Computed values

With mBEEF, we obtain for the cerium manganese ruthenium silicide Ce2MnRuSi2 in P-4m2 (remark: doubtful: it includes the strain energy of another functional's geometry) a ΔEf of -0.51 eV/atom.
With DFT-r2SCAN, we obtain for GdY3Ga4O12 in Pm a ΔEf of -2.99 eV/atom.
With PET-OMat-S (machine-learned potential), we obtain for the silver cadmium aluminum selenide AgCd2AlSe4 in Cm a ΔEf of -0.58 eV/atom.
With DFT-PBEsol, we obtain for Zr6AuSn intermetallic in Pm-3 a ΔEf of -0.44 eV/atom.
With rSCAN, we obtain for PdF2 in Fm-3m a ΔEf of -1.03 eV/atom. Experiment gives PdF2 (phase not stated) a formation enthalpy of -468.6 kJ/mol (298.15 K).
With DFT-r2SCAN, we obtain for C49 TiSi2 in Cmcm a ΔEf of -0.54 eV/atom. In experiments on TiSi2 (Fddd), the formation enthalpy is -170.9 kJ/mol (powder, high-temperature calorimetry).
Calculations on the tin telluride Sn2Te in Cmcm with rVV10 yield a ΔEf of -0.04 eV/atom.
Calculations on Ca3Ag3AsP2 in P-6 with PET-MAD-S 1.6 (machine-learned potential) yield a ΔEf of -0.88 eV/atom.
Calculations on Ba6NiZn in P-31c with BEEF-vdW yield a ΔEf of -0.06 eV/atom.
With DFT-r2SCAN, we obtain for MnFe4Al3 intermetallic in P4/mmm (remark: doubtful: it relaxed to a cell whose proportions differ from the given one's by over 8%) a ΔEf of -0.09 eV/atom.
Calculations on MgPd4Zn2Ga in Amm2 with BEEF-vdW (remark: doubtful: it includes the strain energy of another functional's geometry) yield a ΔEf of -0.59 eV/atom.
Calculations on the calcium magnesium antimonide CaMgSb in I4/mmm with optB88-vdW (remark: doubtful: it includes the strain energy of another functional's geometry) yield a ΔEf of -0.82 eV/atom.
With PET-MAD-S 1.6+D3(BJ) (machine-learned potential), we obtain for ordered Mg0.1Cd0.3Zn0.6S in Pm a ΔEf of -1.04 eV/atom.
Calculations on VMoCu14 intermetallic in Imm2 with r2SCAN+rVV10 (remark: doubtful: it includes the strain energy of another functional's geometry) yield a ΔEf of 0.18 eV/atom.
Calculations on URh2Sn2 intermetallic in I4/mmm with DFT-PBEsol (remark: not the ground state) yield a ΔEf of -0.14 eV/atom.
With AM05, we obtain for Ag2PbMo2O8 in R-3m (remark: doubtful: it includes the strain energy of another functional's geometry) a ΔEf of -1.42 eV/atom.